OFR2 run on Sr3Zn2Sn2 (space group Immm) finished: average DOS within approximately ±0.2 eV of the Fermi level = 0.431 states/eV per atom
LDA run on trigonal diarsenic triselenide (space group P-3m1) finished: E_f = -0.12 eV per atom; vs experiment: As2Se3 (P21/c): formation enthalpy = -86.11 kJ/mol (powder, 298.15 K, fluorine combustion calorimetry)
rSCAN run on rhombohedral NiSbSn (space group R-3m) finished: computed bandgap = 0.00 eV
HSE06 run on tetragonal TaNiGa2 (space group P4/mmm) finished: V/N = 14.3 A^3/atom
r²SCAN run on orthorhombic In2GaP2As (space group Immm), at 10 GPa finished: V/N = 18.3 A^3/atom
HSE06 run on trigonal ScBN2 (space group P3m1) finished: computed bandgap = 3.16 eV
WC run on orthorhombic BiMoN3 (space group Ama2) finished: V/N = 15.6 A^3/atom
BEEF-vdW run on Y12AlSn3 (space group P4/mmm) finished: E_f = -0.35 eV per atom
r2SCAN+D3(BJ) run on rhombohedral tantalum disulphide (space group R-3m), [0001] axis strained uniaxially by +1% finished: computed bandgap = 0.00 eV
PBEsol run on tetragonal In4AlP3As2 (space group I-4m2) (remark: doubtful) finished: mean electronic dielectric constant ε_∞ = 13.37, orientationally averaged refractive index in the long-wavelength limit = 3.656
AM05 run on tetragonal Rb2CrCl2Br2 (space group I4/mmm), NM calculation finished: average DOS within approximately ±0.4 eV of the Fermi level = 1.010 states/eV per atom
r2SCAN0 run on α-oxygen (space group C2/m), -4.5% biaxial (100) strain at constant perpendicular cell length (remark: doubtful: the cells may differ in a second way, such as a distortion that only some of them made, so their differences needn't come from the stated change) finished: computed bandgap = 5.59 eV